Computed values

HSE06@PBE run on AlCl₃ (C2/m), -2.4% biaxial strain in the (001) plane finished: calculated lowest direct bandgap = 6.658 eV
PET-OMat-S (machine-learned potential) run on Zn₂CuMg (Fm-3m) finished: cell volume per atom = 15 Å^3/atom
SevenNet-0 (machine-learned potential) run on Co₄HfSc (F-43m) finished: cell volume per atom = 13 Å^3/atom
rigid-ion Morse (force field) run on BaCaTiSnO6 (I-4) (remark: without LO-TO splitting) finished: highest-frequency Γ mode without LO–TO splitting = 847 cm^-1
rev-vdW-DF2 run on Ga₄SeTe₅ (Cm), at 4 GPa finished: cell volume per atom = 25 Å^3/atom
DFT-PBEsol run on In₃PAs₂ (P3m1) finished: cell volume per atom = 27 Å^3/atom
PBE+D3 run on SnSiO₄ (Cmmm), -1% uniaxial strain along [100] finished: cell volume per atom = 10 Å^3/atom
DFT-PBEsol run on Zn₃SeTe₂ (I-4m2) (remark: doubtful) finished: average ε_∞ = 8.678, zero-frequency electronic refractive index (directional average) = 2.946
revTPSS run on Cu₂CsF₃ (Cmcm) (remark: doubtful: it includes the strain energy of another functional's geometry) finished: formation enthalpy = -1.4 eV atom⁻¹
RPBE run on Al₅CuNiPt₂ (P3m1), at 4.5 GPa finished: cell volume per atom = 16 Å^3/atom
DFT-PBE run on C₇Si₅ (P3m1) finished: density of states N(E) averaged over approximately E_F ± 0.4 eV = 0.178 states/eV per atom
GFN1-xTB (tight binding) run on MoTiS₂Se₂ (P3m1), -0.5% uniaxial strain along [1-100] (remark: doubtful: it relaxed to a cell whose proportions differ from the given one's by over 8%) finished: cell volume per atom = 19 Å^3/atom
DFT-PBEsol run on CdK₂Se₂O₆ (R-3m), -1% biaxial strain in the (0001) plane finished: strain energy per atom = 1.445 meV/atom, mean in-plane stress σ_∥ (positive = tensile) = -1.365 GPa
PBEsol+D3 run on Ga₄SeS₃ (P3m1), +1% biaxial strain in the (0001) plane finished: cell volume per atom = 22 Å^3/atom
optB88-vdW run on Ni₅PtFeMn (P4/mmm), -1% biaxial strain in the (100) plane finished: density of states N(E) averaged over approximately E_F ± 0.2 eV = 0.778 states/eV per atom, spin polarisation in the vicinity of the Fermi level = -32.76 %, largest local magnetic moment (spin contribution) = 3.143 μB
PET-MAD-S 1.6+D3(BJ) (machine-learned potential) run on Sn₂ZrHfSe₈ (C2), -3% biaxial strain in the (010) plane finished: cell volume per atom = 30 Å^3/atom
revPBE run on La2YScO6 (P3m1) finished: calculated lowest direct bandgap = 3.416 eV
PET-MAD-S 1.6 (machine-learned potential) run on VTi₃C₂N₂ (R3m) finished: cell volume per atom = 10 Å^3/atom
DFT-PBEsol run on YGaAl4N6 (Cm) finished: formation enthalpy = -1.3 eV atom⁻¹
DFT-PBEsol run on ScLaS₃ (P3m1) (remark: doubtful) finished: m_e* = 1.50 m_0
PBE+D3(BJ) run on Mg₂Br₃I (P3m1) finished: length of lattice vector a = 3.903 angstrom, length of lattice vector c = 12.78 angstrom, mass density = 4.090 g/cc, mean nearest-neighbour distance = 2.721 angstrom, shortest I–neighbor distance in the first coordination shell = 2.859 angstrom, longest I–X distance (X = first-shell neighbor) = 2.859 angstrom
rVV10 run on InSbSe₃ (R3m), +1.5% biaxial strain in the (0001) plane, other dimensions held finished: hole effective mass (harmonic mean over directions) = 0.407 m_0, strain energy per atom = 4.157 meV/atom, mean in-plane stress σ_∥ (positive = tensile) = 1.572 GPa
HSE06@PBE run on KYHf2Se6 (Amm2) finished: calculated electronic band gap = 1.1 eV
PBE+D3(BJ) run on 2H-SnS₂, +0.8% biaxial strain in the (0001) plane finished: lowest zone-center optical phonon frequency (negative if imaginary) = 196.8 cm^-1, average ε_∞ = 8.190 [lab value: unstrained SnS2 (P-3m1): electronic permittivity 5.7 (along c, infrared reflectivity)]
DFT-PBE run on TaLiN₂ (R-3m) finished: formation enthalpy = -0.9 eV atom⁻¹
PET-OMat-S (machine-learned potential) run on AlGaInAs₃ (P3m1) finished: lowest zone-center optical phonon frequency (negative if imaginary) = 44.17 cm^-1
PET-OMAD-S (machine-learned potential) run on InAl₃La₂ (Pmm2) finished: cell volume per atom = 24 Å^3/atom
hybrid DFT (HSE06) run on MgTe (F-43m) finished: calculated electronic band gap = 3.1 eV [lab value: band gap 3.5 eV (quoted in the Experimental column of Table 1)]
WC run on SnBaGe₃O₉ (P-6c2) finished: calculated lowest direct bandgap = 3.005 eV
RPBE run on Zr₂MoTaSi₄ (Pmmm), at 2.5 GPa finished: density of states N(E) averaged over approximately E_F ± 0.2 eV = 0.646 states/eV per atom
PET-OMat-S (machine-learned potential) run on Al₂InPAs₂ (Cm) finished: cell volume per atom = 24 Å^3/atom
DFT-PBEsol run on YCl, nanosheet, +1.2% biaxial strain in its plane finished: electron work function = 4.7 eV